Experiment gives unstrained Cu2ZnSnS4 (I-4) a volume of 20.02 Å³/atom (293 K, diffraction). Within PET-OMat-S (machine-learned potential), Cu2ZnSnS4 in Ama2 (+2.4% uniaxial strain along [100]) is found to have a mean atomic volume of 20.7 Å³/atom.

Within GAM, tetragonal ordered InAs₀.₈₇₅Sb₀.₁₂₅ in No. 115 (biaxially strained by +3.6% in the (001) plane) is found to have a mean atomic volume of 33.1 Å³/atom.

In experiments on unstrained MoB (I41/amd), the volume is 10.23 Å³/atom (diffraction). β-molybdenum monoboride in No. 63 (-0.8% [010] uniaxial strain) was studied in HSE06, where its mean atomic volume equals 10.1 Å³/atom.

monoclinic TiSi₂O₆ in No. 5 (+3.6% [010] uniaxial strain) was studied in r²SCAN, where its mean atomic volume equals 14.8 Å³/atom.

trigonal ordered Mg₀.₂Hg₀.₈S in No. 156 (-2% [1-100] uniaxial strain) was studied in PBEsol, where its mean atomic volume equals 24.8 Å³/atom.

cubic InMn₄NiSe₈ in No. 216 was studied in r²SCAN (remark: doubtful), where its mean atomic volume equals 22.1 Å³/atom.

tetragonal Ti₄Ru₅Al in No. 123 (-1.2% [100] uniaxial strain) was studied in r²SCAN, where its mean atomic volume equals 14.1 Å³/atom.

Experimentally, Ti3Pt (Pm-3n) has a volume of 15.91 Å³/atom (diffraction). orthorhombic Ti₃Pt in No. 63 was studied in PET-OMat-S (machine-learned potential), where its mean atomic volume equals 17.0 Å³/atom.

tetragonal La₂ZnSi in No. 123 was studied in HSE06, where its mean atomic volume equals 25.9 Å³/atom.

Experiment gives unstrained MgGeO3 (R-3) a volume of 9.67 Å³/atom (diffraction). Within HSE06, ilmenite-type magnesium metagermanate (-1% [1-100] uniaxial strain) is found to have a mean atomic volume of 9.6 Å³/atom.

Within r²SCAN, hexagonal Y₂CN₂O₂ in No. 194 is found to have a mean atomic volume of 13.9 Å³/atom.

NaFe2Sb2 in I4/mmm was studied in PET-OMat-S (machine-learned potential), where its mean atomic volume equals 21.2 Å³/atom.

Within r²SCAN, Hf2Ni2AlAs in I-42d (+1% uniaxial strain along [001]) is found to have a mean atomic volume of 16.8 Å³/atom.

Within r²SCAN, BiMnO3 in C2/c (spins alternating (100) planes) is found to have a mean atomic volume of 12.2 Å³/atom.

Within r²SCAN, hexagonal Zr₆PdSe₂ in No. 189 (under 15 GPa) is found to have a mean atomic volume of 18.3 Å³/atom.

When HoBi2O4Cl (P4/mmm) is measured, the volume is 16.46 Å³/atom (diffraction). Within PBEsol, HoBi2O4Cl in P4/mmm is found to have a mean atomic volume of 16.3 Å³/atom.

Within PBEsol, NbWCN in P3m1 (at 12 GPa) is found to have a mean atomic volume of 10.3 Å³/atom.

In the lab, unstrained Bi4Se3 (R-3m) shows a volume of 30.08 Å³/atom (diffraction). Within rVV10, laitakarite (Bi₄Se₃) (biaxially strained by -1% in the (10-10) plane) is found to have a mean atomic volume of 31.5 Å³/atom.

tetragonal Pu₂Pt₂In in No. 127 was studied in PBEsol (remark: not the ground state), where its mean atomic volume equals 21.5 Å³/atom.

tetragonal FeIr₂Zn in No. 123 was studied in SOGGA (remark: not the ground state), where its mean atomic volume equals 12.9 Å³/atom.

trigonal Hf₂CoCu₃Al₂ in No. 156 was studied in r²SCAN, where its mean atomic volume equals 14.7 Å³/atom.

MgSn2Zn3O6 in P4mm was studied in r2SCAN+D3(BJ), where its mean atomic volume equals 15.4 Å³/atom.

triclinic SiGe₃N₄O₂ in No. 1 was studied in HSE06, where its mean atomic volume equals 13.3 Å³/atom.

monoclinic AgCu₂S₂O₁₀ in No. 12 (under 7.5 GPa) was studied in r²SCAN (remark: doubtful: a label or description may not fit the structure that was computed), where its mean atomic volume equals 10.7 Å³/atom.

triclinic Zr₃Ti₃N in No. 1 (under 1.5 GPa) was studied in PBEsol, where its mean atomic volume equals 17.2 Å³/atom.

When Ag3P11 (Cm) is measured, the volume is 20.31 Å³/atom (diffraction). Within r²SCAN, monoclinic Ag₃P₁₁ in No. 8 is found to have a mean atomic volume of 20.4 Å³/atom.

FeCo3Pd3 in R3m was studied in MACE-MPA-0 (machine-learned potential), where its mean atomic volume equals 13.3 Å³/atom.

In the lab, unstrained CdSiO3 (P21/c) shows a volume of 12.62 Å³/atom (293 K, diffraction). Within PET-OMat-S+D3(BJ) (machine-learned potential), CdSiO3 in P21/c (+1% uniaxial strain along [010]) is found to have a mean atomic volume of 13.0 Å³/atom.

As measured, unstrained WAlO4 (C2/m) has a volume of 9.78 Å³/atom (diffraction). monoclinic WAlO₄ in No. 12 (biaxially strained by -1.2% in the (001) plane) was studied in r²SCAN, where its mean atomic volume equals 9.8 Å³/atom.

tetragonal MgNa₂SiSe₄ in No. 121 was studied in mBEEF, where its mean atomic volume equals 27.3 Å³/atom.

Experiment gives PtIn2 (Fm-3m) a volume of 21.48 Å³/atom (diffraction). tetragonal PtIn₂ in No. 140 was studied in MACE-MPA-0 (machine-learned potential), where its mean atomic volume equals 21.0 Å³/atom.

Within Stillinger-Weber (force field), orthorhombic Zn₃Hg₂S₄Te in No. 44 is found to have a mean atomic volume of 23.4 Å³/atom.